DFT results

formula  symmetry  case  measured  theory  remark  result
GaSi₂PO₂N₄  P2₁, #4  -  -  r²SCAN  -  density 3.36 g/cm³; energy above competing phases 14 meV/atom; cohesive energy 5.49 eV/atom
ordered In₁.₅Ga₀.₅O₃  R3̄, #148  -  -  HSE06  -  formation energy -1.7 eV per atom
Ni3Zn3Ge4  Im-3m  (211) surface, no spin  -  r²SCAN  -  work function 4.5 eV
Ba₃Mn₇O₁₀  Pmmn, #59  -  -  r2SCAN+U  -  density 5.73 g/cm³; energy above competing phases 13 meV/atom
La₂TaVO₈  Cm, #8  -  -  r²SCAN  -  net magnetic moment 0.0 μB per atom
BaTeF₆  P1̄, #2  -  BaTeF6 (Fdd2): volume 16.11 Å³/atom (diffraction)  r2SCAN+rVV10  -  volume 15 Å³ per atom
Zn2GeP2Te  I-4m2  (100) surface  -  r2SCAN+rVV10  -  surface energy 0.7 J/m²
Zr₂NbBeB₅  Amm2, #38  -  -  r²SCAN  -  plasma energy in r2SCAN 3.47 eV; resistivity at 300 K of a square wire 8 nm wide in r2SCAN 38.6 μΩ cm; phonon-limited resistivity at 77 K by Ziman's formula in r2SCAN 0.59 μΩ cm; Drude lifetime of the electrons at 300 K in r2SCAN 42.6 fs; rise of the phonon-limited resistivity with temperature at 300 K in r2SCAN 0.488 % per K; ratio of the highest to the lowest resistivity by direction in r2SCAN 1.43
Na2SbAsSe4  P-1  -  -  r2SCAN+rVV10  -  volume 26 Å³ per atom
Cu₇S₃Cl₄  P3m1, #156  -  -  r²SCAN  -  volume 19 Å³ per atom
AlSiTe  R-3m  -  -  HSE06  -  theoretical band gap 1.5 eV
Ba₂Ni₂Cu  Cmce, #64  -  -  r²SCAN  -  London penetration depth without defects in r2SCAN, with any correction for spin-orbit coupling 102 nm; coherence length without defects in r2SCAN, with any correction for spin-orbit coupling 1343 nm; product of λ and the phonons' mean square energy 48 meV²; logarithmic mean energy of the phonons that couple in r2SCAN, with any correction for spin-orbit coupling 8.0 meV
Dy6ReO12  R-3  -  -  r²SCAN  -  formation energy -3.5 eV per atom
LuCuCdZnTe4  R3m  (0001) surface  -  r2SCAN+rVV10  may be polar  surface energy 0.5 J/m²
GeO₂ (germanium(IV) oxide)  P3̄1m, #162  temperature: 300  GeO2 (P42/mnm): thermal conductivity 52.9 W/(m K) (film, 1100 nm, along c, 300 K, time-domain thermoreflectance)  Boltzmann equation in r2SCAN  -  mean lattice thermal conductivity in r2SCAN at 300 K 22.2 W/(m K); lattice thermal conductivity in its worst direction at 300 K by the Boltzmann equation in r2SCAN 20.78 W/(m K); ratio of the best direction's lattice thermal conductivity to the worst's at 300 K by the Boltzmann equation in r2SCAN 1.21; mean width of the phonons, as a share of their frequency, at 300 K by the Boltzmann equation in r2SCAN 1.15 %; share of the lattice thermal conductivity that is tunnelling between modes at 300 K by the Boltzmann equation in r2SCAN 1.87 %
TaOsAs  Pnma  -  -  r2SCAN+rVV10  -  volume 15 Å³ per atom
AlRhO₃  R3c, #161  (112̄0) surface  -  r²SCAN  -  ionization potential 5.7 eV
Ba₂AuBi  Fm3̄m, #225  temperature: 300, bands: hse06, carriers: holes, doping: 19  -  strained cells' levels (r2SCAN, without spin-orbit coupling)  -  holes' deformation potential 0.3 eV
CaPtAuRhO6  P2/m  -  -  HSE06  -  theoretical least direct gap 1.19 eV
ordered Mg₀.₈₇₅Cd₀.₀₆₂₅Zn₀.₀₆₂₅O  P4/mmm, #123  -  -  HSE06  -  theoretical band gap with spin-orbit coupling 4.55 eV; density 4.18 g/cm³; energy above competing phases 38 meV/atom
Co3Ge2Si  P-6  -  -  r²SCAN  -  bulk modulus 186 GPa
Li₂ZnI₄ (lithium tetraiodozincate)  Fd3̄m, #227  -  -  r²SCAN  -  electronic permittivity by r2SCAN 4.22
Al₂VO₅  Cmcm, #63  -  -  r2SCAN+U  -  density 3.82 g/cm³; energy above competing phases 41 meV/atom
Mg2AlF7  P-1  -  -  r²SCAN  -  density 3.27 g/cm³; energy above competing phases 30 meV/atom; cohesive energy 5.14 eV/atom